When 1T-HfS2 (+0.5% biaxial strain in the (0001) plane) is calculated with HSE06+D3(BJ), the theoretical direct band gap is 2.642 eV, the strain energy per atom is 0.505 meV atom⁻¹ and the average of the two in-plane principal stresses (tension taken as positive) is 0.924 GPa.
We ran mBJ on Sr2CdPSb (Cmc21) and found that its theoretical direct band gap is 1.085 eV.
When InAlS2 (Pnma) is calculated with HSE06 hybrid DFT, the theoretical direct band gap is 1.666 eV.
We ran GAM on Be2STe (I-42d) (+3.6% biaxial strain in the (001) plane, other dimensions held) and found that its theoretical direct band gap is 2.434 eV.
We ran HSE06+D3(BJ) on Sb2S3 (P21/c) (+0.8% biaxial strain in the (010) plane) and found that its theoretical direct band gap is 2.390 eV. In experiments on unstrained Sb2S3 (Pnma), the smallest direct gap is 1.72 eV (single crystal, optical absorption).
When CaTiV2O8 (I-4m2) is calculated with DD-r²SCANH+SOC, the theoretical direct band gap is 3.553 eV.
We ran evGW0@r²SCAN on stannite-type Cu2HgSiTe4 (-0.8% uniaxial strain along [100]) and found that its theoretical direct band gap is 0.548 eV.
We ran WC on AlN (P42/mnm) (+1% biaxial strain in the (110) plane) and found that its theoretical direct band gap is 3.731 eV. In experiments on AlN (F-43m), the smallest direct gap is 5.93 eV (film, spectroscopic ellipsometry).
We ran MGGAC on GaPSiS (P3m1) and found that its theoretical direct band gap is 2.818 eV.
When MgPb2Sn3Te6 (C2/m) is calculated with HSE06 hybrid DFT, the theoretical direct band gap is 1.078 eV.
When NaInO2 (R-3m) is calculated with DFT-LDA, the theoretical direct band gap is 2.261 eV. In the lab, it shows a band gap of 3.9 eV (powder).
We ran TASK on InAl2N3 (P3m1) (+1.5% uniaxial strain along [0001]) and found that its theoretical direct band gap is 1.954 eV.
We ran HISS on Li3Au3H4F2 (Cm) and found that its theoretical direct band gap is 1.979 eV.
When Ti2PtS4Se2 (P3m1) (on the lattice of Hf2PtS4Se2) is calculated with HSE06+D3(BJ), the theoretical direct band gap is 0.433 eV.
When In2Al5As6Sb (R3m) (-0.75% biaxial strain in the (0001) plane) is calculated with r²SCAN+D3(BJ) (remark: doubtful: the gap is so narrow that the bands may be crossed or inverted), the theoretical direct band gap is 0.186 eV.
When Sn2ZnO3 (P21/m) is calculated with HSE06 hybrid DFT, the theoretical direct band gap is 3.112 eV.
When GeSb4Se7 (P-3m1) (+1.5% shear strain between [1-100] and [0001]) is calculated with HISS, the theoretical direct band gap is 0.489 eV.
When LiLaNBr (R3m) is calculated with r²SCAN0, the theoretical direct band gap is 4.235 eV.
When BP (P-6m2) (-3% uniaxial strain along [1-100], other dimensions held) is calculated with GLLB-SC, the theoretical direct band gap is 1.264 eV. Experiment gives BP (F-43m) a smallest direct gap of 4.25 eV (film, photo- and electroreflectance).
We ran HSE06 hybrid DFT on Na2BaP2 (I4/mmm) and found that its theoretical direct band gap is 0.998 eV.
When Ag5BrI4 (I4/mmm) (+1% biaxial strain in the (110) plane) is calculated with DSH+SOC, the theoretical direct band gap is 3.445 eV.
When Cs2Li4Br5Cl (I-42m) (+3.6% shear strain between [100] and [001]) is calculated with DFT (PBEsol), the theoretical direct band gap is 4.600 eV.
When Mg2GeSiN4 (I-4) is calculated with HSE06 hybrid DFT, the theoretical direct band gap is 4.894 eV.
We ran HSE12s on BeZn2STe2 (P63mc) (+3% biaxial strain in the (11-20) plane) and found that its theoretical direct band gap is 1.197 eV.
We ran mBEEF on Cs2Sr2PBi (P4mm) (-1.5% biaxial strain in the (100) plane) and found that its theoretical direct band gap is 1.556 eV.
When AlGaN2 (R3m) (+0.8% biaxial strain in the (0001) plane) is calculated with rMGGAC, the theoretical direct band gap is 3.298 eV.
When In3As2Sb (I-4m2) is calculated with PBEsol0 (remark: doubtful: the run may have ended in a false, metastable or unconverged electronic or spin state), the theoretical direct band gap is 0.348 eV.
We ran sX-LDA on Cd2In2O5 (R3m) and found that its theoretical direct band gap is 1.483 eV.
When CaS3 (Aea2) (-2.25% biaxial strain in the (001) plane, other dimensions held) is calculated with PBE0, the theoretical direct band gap is 2.562 eV.
We ran HSE06 hybrid DFT on AgSbTe (C2/c) and found that its theoretical direct band gap is 0.855 eV.
We ran HISS on In2GaAl2Sb5 (R3m) and found that its theoretical direct band gap is 0.916 eV and its harmonic average of the effective mass of holes over crystal directions is 0.144 mₑ.
When Sc2Te2Se (Cc) is calculated with DSH, the theoretical direct band gap is 1.542 eV.